Computed values

Crystal & Space group & Case & Functional & Remark & Result & measured \\
\hline
monoclinic Na$_4$H$_2$O$_2$BrCl & No. 6 & -3% [010] uniaxial strain & LDA & - & strain-induced change in total energy 2.929 meV atom⁻¹; uniaxial tensile stress (negative in compression) -2.171 GPa & - \\
MgTaRh2 & P4/mmm & - & PBEsol & without LO-TO splitting & highest optical phonon frequency at Γ 292 1/cm & - \\
cubic tantalum carbide & - & - & LDA & - & mean atomic volume 10.7 A^3/atom & volume 11.04 Å³/atom (diffraction) \\
tetragonal Al$_2$Mo$_2$Ti & No. 127 & - & WC & - & electronic density of states near the Fermi level (within about 0.2 eV) 0.387 states/eV per atom & - \\
tetragonal InAuTe$_2$ & No. 122 & - & MACE-MPA-0 (machine-learned potential) & - & formation enthalpy -0.27 eV/atom & - \\
MnFeIr6Al4 & C2/m & - & LDA & - & net magnetization 0.70 μB per atom & - \\
hexagonal GaW$_2$C & No. 194 & at p = 4.5 GPa & HSE06 & - & mean atomic volume 12.9 A^3/atom & - \\
Mg3CuAg2 & P4/mmm & on the lattice of Mg3AuAg2 & r2SCAN & - & product of resistivity and electron mean free path along the c direction 10.15 10⁻¹⁶ Ω m² & - \\
SnSTe & P63mc & - & r²SCAN+rVV10 & without LO-TO splitting & highest optical phonon frequency at Γ 286 1/cm & - \\
orthorhombic K$_3$CsCl$_4$ & No. 65 & - & PBEsol & - & formation enthalpy -1.99 eV/atom & - \\
cubic RuSe$_2$ (ruthenium diselenide) & No. 205 & - & PBEsol & - & formation enthalpy -0.49 eV/atom & formation enthalpy -161.5 kJ/mol (pyrite type, 298 K) \\
trigonal Hf$_2$VS$_3$Se$_3$ & No. 156 & at the lattice parameters of VPt$_2$S$_3$Se$_3$ & HSE06 & - & theoretical band gap E$_g$ 0.00 eV & - \\
In4S4TeSe & Imm2 & - & HSE06 & - & theoretical minimum vertical band gap 2.473 eV & - \\
tetragonal B$_2$CO & No. 122 & - & SevenNet-l3i5 (machine-learned potential) & - & formation enthalpy -0.86 eV/atom & - \\
rhombohedral SnMg$_4$Se$_2$Te$_3$ & No. 160 & (0001) in-plane biaxial strain of -2% & r2SCAN & - & mean atomic volume 24.6 A^3/atom & - \\
trigonal AlAgCo$_2$ & No. 156 & - & rMS-RPBEl & - & electronic density of states near the Fermi level (within about 0.2 eV) 0.578 states/eV per atom; mean Fermi velocity ⟨v$_F$⟩ 3.464 10⁵ m/s; spin polarization near the Fermi level -41.92 %; maximum spin magnetic moment on a single atom 1.937 μB & - \\